Simulation summary

| Crystal | Symmetry | Functional | Remark | Result | experiment |
|---|---|---|---|---|---|
| monoclinic CrTi2O5 | C2/c, #15 | hybrid DFT (HSE06) | - | largest local moment 2.44 Bohr magnetons; magnetic polarization J 0.28 T; E(lowest non-FM order) − E(FM) -12 meV per magnetic atom | - |
| monoclinic MnP4O11 | P2_1/c, #14 | r2SCAN+U | the magnetic order is undecided | largest local moment 4.29 Bohr magnetons; magnetic polarization J 0.00 T; E(lowest non-FM order) − E(FM) 0.0 meV per magnetic atom | - |
| CeNiC2 | Amm2 | DFT (r2SCAN) | the magnetic order is undecided | largest local moment 0.76 Bohr magnetons; magnetic polarization J 0.00 T; absolute value of the spin polarization at EF 0.00 % | - |
| orthorhombic Dy2MnSbO7 | Imma, #74 | r2SCAN+U | 4f moments left out; the magnetic order is undecided | largest local moment 3.42 Bohr magnetons; magnetic polarization J 0.00 T; E(lowest non-FM order) − E(FM) -1 meV per magnetic atom | - |
| hexagonal Pu2Sn | P6_3/mmc, #194 | DFT (r2SCAN) | - | largest local moment 5.58 Bohr magnetons; magnetic polarization J 1.68 T; absolute value of the spin polarization at EF 99 %; E(lowest non-FM order) − E(FM) 62 meV per magnetic atom | - |
| tetragonal PrMn2Ge2 | I4/mmm, #139 | DFT (r2SCAN) | 4f moments left out | largest local moment 3.67 Bohr magnetons; magnetic polarization J 0.00 T; absolute value of the spin polarization at EF 0.00 %; E(lowest non-FM order) − E(FM) -81 meV per magnetic atom | ordered moment = 2.8 μB (for Mn, 2 K, neutron diffraction), saturation moment per atom = 1.18 μB (single crystal, 0 K, magnetization) |
| monoclinic Mg4PdAl3Cr4S16 | P2/m, #10 | hybrid DFT (HSE06) | - | largest local moment 2.83 Bohr magnetons; magnetic polarization J 0.00 T; E(lowest non-FM order) − E(FM) -13 meV per magnetic atom | - |
| rhombohedral LaCr8Ti7F48 | R-3, #148 | r2SCAN+U | the magnetic order is undecided | largest local moment 2.43 Bohr magnetons; magnetic polarization J 0.44 T | - |
| HfZr2Ir | I-42m | DFT (r2SCAN) | the magnetic order is undecided | largest local moment 0.14 Bohr magnetons; magnetic polarization J 0.04 T; absolute value of the spin polarization at EF 6 %; E(lowest non-FM order) − E(FM) 2 meV per magnetic atom | - |
| BiMn2O6 | P-31m | DFT (r2SCAN) | - | largest local moment 2.38 Bohr magnetons; magnetic polarization J 0.61 T; absolute value of the spin polarization at EF 26 %; E(lowest non-FM order) − E(FM) 5 meV per magnetic atom | - |
| monoclinic Fe2Ni3 | C2/m, #12 | DFT (r2SCAN) | - | largest local moment 3.03 Bohr magnetons; magnetic polarization J 1.67 T; absolute value of the spin polarization at EF 59 %; E(lowest non-FM order) − E(FM) 88 meV per magnetic atom | Fe0.4Ni0.6 (alloy, Fm-3m): saturation moment per atom = 1.45 μB |
| triclinic UV2O6 | P-1, #2 | r2SCAN+U | - | largest local moment 1.10 Bohr magnetons; magnetic polarization J 0.45 T; E(lowest non-FM order) − E(FM) 7 meV per magnetic atom | - |